At the GGA-PBEsol level, a body-centered tetragonal indium(001) slab (4.5 Å film) shows a workfunction of 4.07 eV. Experiment gives In (I4/mmm) a work function of 4.12 eV.
At the GGA-PBEsol level, a CaCdPb(10-10) slab (space group P-62m, no. 189) (20.0 Å film) shows a workfunction of 3.26 eV.
According to GGA-PBEsol, the (110) surface of Heusler Ni2MnSn (space group Fm-3m) (6.3 Å film) has a workfunction of 4.58 eV.
At the r²SCAN level, the (001) surface of FeB-type MnB (space group Pnma) (8.2 Å film) (remark: doubtful) shows a workfunction of 4.56 eV.
At the GGA-PBE level, a rutile tungsten dioxide(100) slab (space group P42/mnm, no. 136) (7.5 Å film) shows a workfunction of 6.03 eV. In the lab, WO2 (P21/c) shows a work function of 4.95 eV.
According to GGA-PBEsol, a PtPdSi2(100) slab (space group Pmn21, no. 31) (7.1 Å film) has a workfunction of 4.80 eV.
According to GGA-PBE, a fcc copper(001) slab (7.1 Å film) has a workfunction of 4.64 eV. Experiment gives it a work function of 4.6 eV (single crystal, (001) face).
At the RPBE level, the (10-10) face of thallium bismuth telluride (TlBiTe2) (space group R-3m, no. 166) (4.0 Å film) shows a workfunction of 4.65 eV.
According to SCAN, a C54 titanium disilicide(100) slab (space group Fddd, no. 70) (6.0 Å film) has a workfunction of 4.01 eV. Experiment gives TiSi2 (Fddd) a work function of 3.95 eV.
According to PBE+D4, an In2B(001) slab (space group Pnnm, no. 58) (7.6 Å film) has a workfunction of 3.92 eV.
At the GGA-PBEsol level, a CoNiCu(110) slab (space group I4mm, no. 107) (3.5 Å film) shows a workfunction of 4.72 eV.
According to GGA-PBEsol, an isolated sheet of TaSn3Se8 (space group P2/m, no. 10) (2 layers) has a workfunction of 5.33 eV.
At the LDA level, a Zr3CN2(10-10) slab (space group P-3m1, no. 164) (5.6 Å film) shows a workfunction of 3.91 eV.
According to GGA-PBEsol, a Co2AsSb(010) slab (space group Cm, no. 8) (5.5 Å film) has a workfunction of 4.73 eV.
At the r2SCAN+rVV10 level, a HfTiGe2(010) slab (space group Amm2, no. 38) (7.6 Å film) shows a workfunction of 3.94 eV.
At the GGA-PBE level, a CdSnPBi(11-20) slab (space group R3m, no. 160) (6.7 Å film) (remark: doubtful) shows a workfunction of 4.71 eV.
According to GGA-PBE, a CdI2-type palladium ditelluride(10-10) slab (17.7 Å film) has a workfunction of 4.73 eV.
According to GGA-PBE, an ω-titanium(0001) slab (6.5 Å film) has a workfunction of 3.34 eV. In the lab, Ti (P63/mmc) shows a work function of 4.45 eV ((0001) face).
According to LDA, an isolated sheet of ferrous chloride (FeCl2) (space group R-3m, no. 166) (2 layers) has a workfunction of 5.35 eV.
At the r2SCAN+D3(BJ) level, the (10-10) surface of WMoN2 (space group P-3m1) (4.9 Å film) shows a workfunction of 4.61 eV.
At the GGA-PBE level, a Hf3CN2(100) slab (space group C2/m, no. 12) (4.9 Å film) shows a workfunction of 3.76 eV.
At the r2SCAN+rVV10 level, an orthorhombic copper germanium selenide(010) slab (11.9 Å film) shows a workfunction of 4.91 eV.
According to PW91, a (10-10)-oriented film of dititanium oxide (Ti2O) (about 10 Å thick, with Ge for the outermost Ti) has a workfunction of 4.45 eV.
At the GGA-PBEsol level, a LaIrP(110) slab (space group I41md, no. 109) (4.4 Å film) shows a workfunction of 2.95 eV.